Simulation summary

Task: estimate the GGA-PBEsol result for MoReSi (P$\bar{6}$2m).
Answer: frequency of the lowest Γ-point optical mode (negative values denote imaginary frequencies) 93.13 cm-1

Q: What does HSE give for Ge3N2 (R-3m)?
A: The frequency of the lowest Γ-point optical mode (negative values denote imaginary frequencies) is -154.1 cm-1.

Q: What does CHGNet 0.3.0 (machine-learned potential) give for CdS$_{2}$Sn (C2/m) (+1.2% equibiaxial strain in (001))?
A: The frequency of the lowest Γ-point optical mode (negative values denote imaginary frequencies) is -125.5 cm-1.

Q: What does GGA-PBEsol give for BaO$_{3}$Ti (R$\bar{3}$)?
A: The frequency of the lowest Γ-point optical mode (negative values denote imaginary frequencies) is 109.9 cm-1, the average high-frequency dielectric constant is 4.956, the directionally averaged long-wavelength refractive index is 2.226 and the birefringence Δn (n$_{e}$ − n$_{o}$) is -0.149.
As measured, BaO3Ti (P4mm) has a refractive index of 2.4 (average) and a size of the birefringence of 0.056 (single crystal, at 546 nm, 298 K). As measured, BaO3Ti (tetragonal perovskite, P4mm) has an electronic permittivity of 5.3 (single crystal, ellipsometry).

Q: What does r2SCAN+D3(BJ) give for Ba2P2O7 (C2/m)?
A: The frequency of the lowest Γ-point optical mode (negative values denote imaginary frequencies) is -67.86 cm-1, the average high-frequency dielectric constant is 2.662 and the directionally averaged long-wavelength refractive index is 1.631.

Task: estimate the r2SCAN+D3(BJ) result for Al$_{4}$AsGa$_{2}$P$_{5}$ (P3m1).
Answer: frequency of the lowest Γ-point optical mode (negative values denote imaginary frequencies) 53.49 cm-1, average high-frequency dielectric constant 8.127, directionally averaged long-wavelength refractive index 2.851 and birefringence Δn (n$_{e}$ − n$_{o}$) -0.006

Q: What does r2SCAN+D3(BJ) give for CSe$_{2}$ (Cmce) (4.5 GPa)?
A: The frequency of the lowest Γ-point optical mode (negative values denote imaginary frequencies) is 56.55 cm-1.

Q: What does rVV10 give for PtS$_{3}$Se$_{3}$Sn$_{2}$ (P3m1)?
A: The frequency of the lowest Γ-point optical mode (negative values denote imaginary frequencies) is 22.65 cm-1.

Q: What does r²SCAN give for tetragonal BaO$_{3}$Pb (I4/mcm) (+1% equibiaxial strain in (100))?
A: The frequency of the lowest Γ-point optical mode (negative values denote imaginary frequencies) is -45.74 cm-1.

Task: estimate the PET-OMat-S (machine-learned potential) result for AgAlGa$_{2}$Pr (I$\bar{4}$m2).
Answer: frequency of the lowest Γ-point optical mode (negative values denote imaginary frequencies) 60.28 cm-1

Task: estimate the GGA-PBEsol result for wolframite-type MgO$_{4}$W (P2/c) (+1% equibiaxial strain in (001)).
Answer: frequency of the lowest Γ-point optical mode (negative values denote imaginary frequencies) 94.36 cm-1

Task: estimate the r²SCAN result for ordered Cs$_{0.25}$Rb$_{0.25}$K$_{0.5}$CdAs (C2/m) (+1.2% [001] uniaxial strain).
Answer: frequency of the lowest Γ-point optical mode (negative values denote imaginary frequencies) 37.46 cm-1

Q: What does SevenNet-0 (machine-learned potential) give for CdAlSiN3 (P21) (+3% biaxial strain in the (100) plane, other dimensions held)?
A: The frequency of the lowest Γ-point optical mode (negative values denote imaginary frequencies) is 96.30 cm-1.

Task: estimate the r²SCAN result for P$_{2}$Ru$_{2}$Y (I4/mmm).
Answer: frequency of the lowest Γ-point optical mode (negative values denote imaginary frequencies) 96.02 cm-1

Task: estimate the MACE-MPA-0 (machine-learned potential) result for ordered Mg$_{0.5}$Zn$_{0.5}$PbAs$_{2}$ (I$\bar{4}$) (in the MgZnSn$_{2}$As$_{4}$ lattice).
Answer: frequency of the lowest Γ-point optical mode (negative values denote imaginary frequencies) 42.90 cm-1

Task: estimate the r²SCAN result for AgI$_{4}$Sc (I$\bar{4}$) (3 GPa).
Answer: frequency of the lowest Γ-point optical mode (negative values denote imaginary frequencies) 35.13 cm-1, average high-frequency dielectric constant 4.862, directionally averaged long-wavelength refractive index 2.205 and birefringence Δn (n$_{e}$ − n$_{o}$) -0.012